Calculated properties

HSE06 run on monoclinic Pd₂Au₃Sn₂ [C2/m], (100) slab, 9.2-Å-thick slab (remark: doubtful: it includes the strain energy of another functional's geometry) finished: specific surface energy = 0.9 J m⁻²
r²SCAN run on triclinic Ba₂Pd₄SbS₇ [P1], distant dopant pair finished: calculated energy gap between occupied and unoccupied states = 0.000 eV
GGA-PBEsol run on NbAu₂Ag, (110) surface slab, approximately 8 Å thick, with Zn on the outermost Ag sites finished: average nearest-neighbour interatomic distance = 2.790 Å, separation of the outermost nuclei along the surface normal = 6.065 Å, substituent–host nearest-neighbor distance in the film = 2.775 Å
GGA-PBEsol run on Ti2C [I41/amd], K substituting for Ti, 1 in 16 finished: substitutional energy = 6.1 eV
SOGGA11 run on tetragonal NaAgIn₂Te₄ [I4̄2m] finished: calculated largest spacing between adjacent energy levels near the Fermi level = 1.135 eV, calculated energy gap between occupied and unoccupied states = 1.135 eV
HSE06 run on tetragonal Mg₈HfZr₃Pb₄ [I4/mmm] finished: formation energy from the elements = -0.1 eV per atom
DD-r²SCANH run on antiferrodistortive SrTiO₃, neutral Sr(Ti), periodic cell with 40 atoms (remark: doubtful) finished: calculated largest spacing between adjacent energy levels near the Fermi level = 2.727 eV; vs measured: undoped SrTiO3 (perovskite, I4/mcm): band gap 3.22 eV (single crystal, 8 K, photoluminescence)
LAK run on monoclinic SnGeSi₂O₈ [P2], neutral V(Si) (site 1 of 2), periodic cell with 24 atoms finished: calculated largest spacing between adjacent energy levels near the Fermi level = 3.038 eV, calculated energy gap between occupied and unoccupied states = 0.632 eV
HISS run on Hf₅RuRh₄, (110) surface slab, approximately 9 Å thick, with Co on the outermost Rh sites finished: work function = 4.1 eV
HSE06 run on orthorhombic Hg₃ZnTe₄ [Amm2], Al(Hg) (site 1 of 2), sublattice concentration 1/12 finished: calculated largest spacing between adjacent energy levels near the Fermi level = 0.420 eV, calculated energy gap between occupied and unoccupied states = 0.000 eV
OFR2 run on ZrNb3C2N2 [P4/mmm] finished: density of states N(E) averaged over approximately E_F ± 0.4 eV = 0.403 states/eV per atom
r²SCAN+SOC run on monoclinic CsC₂N₅ [C2/c], (001) slab, 9.0-Å-thick slab finished: ionisation energy = 6.8 eV
GGA-PBEsol run on IrNi₄, (100) surface slab, ~8 Å thick ({310} of the parent cubic lattice), outermost Ni replaced by Pt finished: work function = 5.3 eV
GGA-PBEsol run on GaBiS2 [P-1] (remark: doubtful) finished: density of states N(E) averaged over approximately E_F ± 0.4 eV = 0.126 states/eV per atom
PBEsol+DMFT run on 2H-BaNiO₃ [P6₃/mmc], Sr(Ba), sublattice concentration 1/6 finished: largest persistent d-electron local moment in the paramagnet = 0.000 μB, largest unscreened (instantaneous) d-shell local moment = 1.181 μB
GGA-PBEsol run on rhombohedral Co₂CuAl₂ [R3̄m], neutral V(Al), vs. pure elements, 35 atoms/cell finished: formation energy E_f = 1.2 eV
GGA-PBEsol run on tetragonal Ni₉GeSb₂ [P4/mmm] finished: density of states N(E) averaged over approximately E_F ± 0.4 eV = 0.694 states/eV per atom, arithmetic mean of the Voigt and Reuss shear moduli = 80.93 GPa, E_Hill = 214.0 GPa, elastic constant C11 = 292.8 GPa, elastic constant C12 = 154.5 GPa, elastic constant C13 = 155.9 GPa
AM05 run on La2Zn4Ge2CN [C2/m] finished: formation energy from the elements = -0.3 eV per atom
WC run on cubic Cr₁₂AlGaGe₂ [Fm3̄] (remark: doubtful: it includes the strain energy of another functional's geometry) finished: energy of mixing ΔE_mix (reference states: Cr₆GaGe and Cr₆AlGe, both in space group Pm3̄) = -1.193 meV/atom
optB88-vdW run on delta′-Ti2N [I41/amd], Se substituting for N, 1 in 10 finished: density of states N(E) averaged over approximately E_F ± 0.4 eV = 0.581 states/eV per atom
r²SCAN run on CuAu-type CuInS₂, P(In), sublattice concentration 1/8 finished: substitutional energy = 3.2 eV
LDA+U run on trigonal Ba₃HfFe₂O₉ [P3̄m1] finished: largest atomic spin magnetic moment = 3.685 μB
r²SCAN run on TaW3N4 [Pmm2], neutral H interstitial, 32-atom cell finished: maximum atomic displacement in the host lattice = 0.207 Å
PET-OMat-S (machine-learned potential) run on CdHgS2 [P3m1] finished: V/N = 27 Å³/atom
PET-MAD-S 1.6 (machine-learned potential) run on hexagonal Sc₆RuGe₂ [P6̄2m], (101̄0) slab, 18.7-Å-thick slab finished: specific surface energy = 1.3 J m⁻²
SG4 run on monoclinic Sc₂Pd₂Ge [C2/c] finished: density of states N(E) averaged over approximately E_F ± 0.2 eV = 0.517 states/eV per atom
r²SCAN+rVV10 run on cubic MnAl [Pm3̄m], (110) slab, 18.5-Å-thick slab finished: work function = 4.5 eV
HSE06 run on tetragonal MgLaPd₂Al [P4/nmm] finished: density of states N(E) averaged over approximately E_F ± 0.2 eV = 0.520 states/eV per atom
N12 run on tetragonal Hf₂Zn [I4/mmm], Ta(Hf), sublattice concentration 1/18 finished: density of states N(E) averaged over approximately E_F ± 0.4 eV = 0.741 states/eV per atom
r²SCAN run on orthorhombic Sr₂ZnPAs [Cmc2₁] finished: formation energy from the elements = -1.1 eV per atom
r²SCAN run on Sr4Zn [I4/m], (101) surface, 11.2 Å film finished: work function = 2.5 eV
MACE-MPA-0 (machine-learned potential) run on tetragonal Ir₄Ga₃Al [P4/mmm], neutral Ir(Ga) (site 1 of 2), vs. pure elements, 32 atoms/cell finished: formation energy E_f = 2.1 eV